Q: What does HSE12s give for rhombohedral CdHg2S2Se in R3m, #160 ((0001)-plane biaxial strain: -0.75%)?
A: The theoretical smallest direct gap is 0.731 eV.

Q: What does GAM give for cubic CaHfPb2O6 in F-43m, #216?
A: The theoretical smallest direct gap is 2.342 eV.

Task: estimate the evGW@r2SCAN result for rhombohedral GeBiSe3 in R-3, #148 (constrained to the SiBiSe3 lattice).
Answer: theoretical smallest direct gap 1.379 eV

Task: estimate the HSE06+D3(BJ) result for monoclinic C2H6Mg in P2_1/c, #14.
Answer: theoretical smallest direct gap 4.896 eV

Task: estimate the GW (G0W0@r2SCAN) result for cubic LiBa4Ta3O12 in Im-3m, #229.
Answer: theoretical smallest direct gap 4.795 eV and median optical transition energy 10.43 eV

Q: What does HSE06+D3(BJ) give for triclinic C17H22B10 in P-1, #2 (at 2 GPa)?
A: The theoretical smallest direct gap is 2.650 eV and the orientationally averaged effective hole mass (harmonic average) is 2.934 m_e.

Task: estimate the HSE06 result for rhombohedral ordered Na0.8Li0.2I in R-3m, #166.
Answer: theoretical smallest direct gap 4.702 eV

Task: estimate the LAK result for rhombohedral LuBiC3N6 in R3, #146.
Answer: theoretical smallest direct gap 3.409 eV

Task: estimate the SCAN result for AgNaIn2Se4 in I-42m.
Answer: theoretical smallest direct gap 0.765 eV

Q: What does PBEsol+D3(BJ) give for AsOF in P21 (+0.5% biaxial strain in the (010) plane)?
A: The theoretical smallest direct gap is 4.345 eV.

Task: estimate the GW (G0W0@PBE) result for monoclinic In2GaAlO6 in Cm, #8 ((010)-plane biaxial strain: +1%).
Answer: theoretical smallest direct gap 3.329 eV

Task: estimate the HSE06 result for hexagonal BaNiO3 (barium nickelate) in P6_3mc, #186 ((10-10)-plane biaxial strain: +2%, cell clamped out of plane).
Answer: theoretical smallest direct gap 3.179 eV

Task: estimate the r2SCAN result for monoclinic LiSeO2F in P2_1/m, #11.
Answer: theoretical smallest direct gap 3.723 eV

Q: What does HSE06 give for trigonal Zn6STe5 in P3m1, #156 ((10-10)-plane biaxial strain: +1.5%)?
A: The theoretical smallest direct gap is 1.314 eV, the E_strained − E_unstrained is 3.719 meV/atom and the mean in-plane stress σ_∥ (positive = tensile) is 1.383 GPa.

Task: estimate the HSE06@PBE result for tetragonal BeZnTe2 in P-4m2, #115 ((001)-plane biaxial strain: +1.5%).
Answer: theoretical smallest direct gap 2.728 eV

Q: What does HSE06 give for monoclinic YAgSSe in P2_1, #4 (at 8 GPa)?
A: The theoretical smallest direct gap is 1.784 eV.

Q: What does HSE06 give for tetragonal MgCdZn2O4 in I-4m2, #119?
A: The theoretical smallest direct gap is 3.604 eV.

Q: What does r2SCAN give for pyrochlore lanthanum stannate (uniaxially strained by -1.5% along [110])?
A: The theoretical smallest direct gap is 3.550 eV.
As measured, unstrained La2Sn2O7 (pyrochlore, Fd-3m) has a band gap of 4.3 eV.

Task: estimate the HSE06 result for rhombohedral ZnIn4P4S in R3m, #160.
Answer: theoretical smallest direct gap 1.386 eV

Task: estimate the evGW0@r2SCAN result for rhombohedral PbSnO3 (lead metastannate) in R-3, #148.
Answer: theoretical smallest direct gap 4.573 eV
Experimentally, PbSnO3 (Fd-3m) has a band gap of 2.8 eV (powder, UV-vis diffuse reflectance).

Q: What does r2SCANh give for tetragonal Mg2CdZn2Se5 in I-4m2, #119 (uniaxially strained by +3.6% along [100])?
A: The theoretical smallest direct gap is 2.539 eV.

Q: What does B1WC give for rhombohedral Mg3Sn2S2Te3 in R3m, #160?
A: The theoretical smallest direct gap is 1.148 eV.

Task: estimate the DD-RSH-CAM result for Mg8SeTe7 in Fmm2 (-1.5% biaxial strain in the (100) plane).
Answer: theoretical smallest direct gap 3.530 eV

Q: What does LDA give for tetragonal BaLi2O2 in I4_1/amd, #141?
A: The theoretical smallest direct gap is 2.733 eV.